DFT results

According to GGA-PBEsol, hexagonal N1 Zr1 (space group No. 194) (-0.75% uniaxial strain along [11-20]) has a calculated band gap of 0.00 eV. Experiment gives unstrained N1 Zr1 (Fm-3m) a band gap of 0 eV (a metal, no gap).

At the PBE+D3(BJ) level, alpha-Ge3N4 shows a calculated band gap of 2.33 eV.

According to PW91, orthorhombic Ge1 In1 Sc1 Te4 (space group No. 67) has a calculated band gap of 0.00 eV.

According to rev-vdW-DF2, gamma-GaSe (space group R3m) (+2.4% biaxial strain in the (0001) plane, other dimensions held) has a calculated band gap of 0.23 eV. In the lab, unstrained GaSe (R3m) shows a band gap of 2.01 eV (295 K, photoluminescence peak).

At the revPBE level, tetragonal ordered W0.5Mo0.5O3 (space group No. 103) (+2% biaxial strain in the (110) plane, other dimensions held) shows a calculated band gap of 0.38 eV.

According to GGA-PBE, tetragonal ordered Hf0.75Ti0.25O2 (space group No. 121) (at 8 GPa) has a calculated band gap of 3.44 eV.

At the GGA-PBE level, SnSiO4 (space group Cmmm) (+1.5% biaxial strain in the (010) plane, other dimensions held) shows a calculated band gap of 1.75 eV.

According to r²SCAN, GaAl3As4 (space group Cc) has a calculated band gap of 1.79 eV. In the lab, Ga0.25Al0.75As (alloy, F-43m) shows a band gap of 2.0 eV (300 K, indirect, Schottky barrier photoresponse).